Simulation summary

Formula & Symmetry & Case & Theory & Remark & Result & measured \\
\hline
Ca$_2$Ir$_3$Pb & R$\bar{3}$m, rhombohedral & - & PBEsol & - & ΔH$_f$ -0.2 eV/atom & - \\
BiInAsP & R3m, rhombohedral & 1/1 superlattice & PET-OMAD-S (machine-learned potential) & - & cell volume per atom 23 A^3/atom & - \\
TiSi2-type titanium digermanide & - & - & r²SCAN & - & lattice parameter along the a axis 5.044 angstrom; lattice parameter b 8.623 angstrom; c-axis length 8.737 angstrom; ρ$_{calc}$ 6.752 g/cm3; ⟨d$_{NN}$⟩ 2.618 angstrom; mean nearest-neighbour (NN) distance of titanium for a coordination number of 10 2.783 angstrom & a = 8.618, b = 5.037, c = 8.796 Å (powder XRD, on the paper's own axes), density = 6.69 g/cm³ (TiSi2 type, X-ray) \\
BSe (boron monoselenide) & - & isolated sheet, bilayer, 180° twist, Se on top of B & rVV10 & - & ionization energy 5.5 eV & - \\
ZnHgAs2P2 & R3m & 2 + 2 superlattice & MACE-MPA-0 (machine-learned potential) & doubtful: it relaxed to a cell whose proportions differ from the given one's by over 8% & ΔH$_f$ 0.1 eV/atom & - \\
RuSb & Pnma, orthorhombic & - & PBEsol & - & electronic DOS in a window of about ±0.4 eV centered on the Fermi energy 0.878 states/eV per atom & - \\
MnRhZn$_2$ & P4/mmm, tetragonal & - & r²SCAN & - & total magnetic moment per atom 1.1 μB/atom & - \\
Nb$_2$Cr$_3$Co & R$\bar{3}$m, rhombohedral & - & HSE06 & doubtful: the cells may be in different spin or electronic states, so their differences needn't come from the stated change & cell volume per atom 13 A^3/atom & - \\
ordered Ba$_{0.5}$Sr$_{0.5}$ZrAs$_2$ & P$\bar{3}$m1, trigonal & 2/2 superlattice & SevenNet-0 (machine-learned potential) & - & cell volume per atom 26 A^3/atom & - \\
Ti$_2$Au & I4/mmm, tetragonal & - & r2SCAN+rVV10 & doubtful: it includes the strain energy of another functional's geometry & ΔH$_f$ -0.4 eV/atom & - \\
TaNbAu6Zn4 & P4/mmm & 1 + 1 superlattice & MACE-MPA-0 (machine-learned potential) & - & bulk modulus 133 GPa & - \\
ordered Ba$_{0.25}$Sr$_{0.5}$Ca$_{0.25}$Ir & Pm, monoclinic & 2/2 superlattice & LDA & doubtful: it includes the strain energy of another functional's geometry & ΔH$_f$ -0.1 eV/atom & - \\
GaAlSeS & - & sheet, two layers, parallel, Se over Se & LDA & doubtful & ionization energy 5.2 eV & - \\
La$_2$CuAuIn$_2$Ga$_4$ & Pmm2, orthorhombic & 1/1 superlattice & PET-MAD-S 1.6 (machine-learned potential) & - & ΔH$_f$ -0.6 eV/atom & - \\
ordered In$_{0.75}$Ga$_{0.25}$Te$_{0.25}$Se$_{0.25}$S$_{0.5}$ & Pm, monoclinic & 1/1 superlattice & r²SCAN & doubtful: it includes the strain energy of another functional's geometry & ΔH$_f$ -0.6 eV/atom & - \\
ZrNbMo$_2$SiGe & P2$_1$, monoclinic & 2/2 superlattice & r²SCAN & - & ρ$_{calc}$ 8.013 g/cm3; ⟨d$_{NN}$⟩ 2.571 angstrom; lattice parameter along the a axis 6.899 angstrom; lattice parameter b 8.212 angstrom; c-axis length 6.976 angstrom; conventional unit cell angle β 90.01 degrees & - \\
Sc$_8$FeRuCo$_2$ & P422, tetragonal & 1/1 superlattice & rVV10 & - & electronic DOS in a window of about ±0.4 eV centered on the Fermi energy 1.095 states/eV per atom & - \\
Al$_2$SeSBr$_2$ & Pm, monoclinic & - & mTASK & - & energy at which optical absorption first reaches 10 per micrometre 6.632 eV; reflectance at 589 nm 8.878 %; n(589 nm) 1.849; k at 589 nm 0.000; n(193 nm) 2.448; k at 193 nm 0.099 & - \\
rhombohedral molybdenum disulfide & - & - & r2SCAN+rVV10 & - & cell volume per atom 18 A^3/atom & volume = 17.68 Å³/atom (diffraction) \\
ZrHfCrSe & Pmma, orthorhombic & 2/2 superlattice & HSE06 & - & cell volume per atom 19 A^3/atom & - \\
ordered Hf$_{0.5}$Zr$_{0.5}$SnS$_4$ & P2/m, monoclinic & 1/1 superlattice & r2SCAN+D3(BJ) & - & mean nearest-neighbour (NN) distance of zirconium for a coordination number of 6 2.574 angstrom; mean nearest-neighbour (NN) distance of hafnium for a coordination number of 6 2.553 angstrom & - \\
KAu2As & I-42d & - & PBEsol & - & cell volume per atom 31 A^3/atom & - \\
ordered Pd$_2$Te$_{0.5}$S$_{0.5}$ & P$\bar{6}$m2, hexagonal & 1/1 superlattice & HSE06 & - & polycrystalline shear wave velocity 1.421 km s⁻¹; θ$_D$ from the mean sound velocity 185.0 K & - \\
FeNiZn$_4$CdAg & Pmmm, orthorhombic & 1/1 superlattice & PBEsol & - & ΔH$_f$ 0.0 eV/atom & - \\
Pd$_4$Si & Cmmm, orthorhombic & - & PET-OMat-S (machine-learned potential) & - & cell volume per atom 16 A^3/atom & - \\
Sc$_3$ZnN & Pm$\bar{3}$m, cubic & - & HISS & - & electronic DOS in a window of about ±0.4 eV centered on the Fermi energy 0.213 states/eV per atom & - \\
CuPtAl3 & P2/c & 2 + 2 superlattice & LDA & doubtful: the k-mesh, or the interpolation on it, may be too coarse & electronic DOS in a window of about ±0.4 eV centered on the Fermi energy 0.190 states/eV per atom & - \\
Ba$_2$PtCuSb$_2$ & P$\bar{6}$m2, hexagonal & - & PBEsol & - & electronic DOS in a window of about ±0.4 eV centered on the Fermi energy 0.445 states/eV per atom & - \\
MnNi$_5$ & Amm2, orthorhombic & - & PBEsol & - & electronic DOS in a window of about ±0.4 eV centered on the Fermi energy 1.442 states/eV per atom; spin polarization P close to the Fermi level -19.31 %; largest atomic spin magnetic moment 2.582 Bohr magnetons & - \\
CdSiAsP & P$\bar{4}$, tetragonal & 2/2 superlattice & HSE06 & - & effective mass of electrons 0.35 mₑ & - \\
L12 Ni$_3$Ge & - & - & PBEsol & - & electronic DOS in a window of about ±0.4 eV centered on the Fermi energy 0.677 states/eV per atom & - \\
ordered TiTaGe$_{0.5}$Si$_{0.5}$ & P4mm, tetragonal & - & PBEsol & - & cell volume per atom 16 A^3/atom & - \\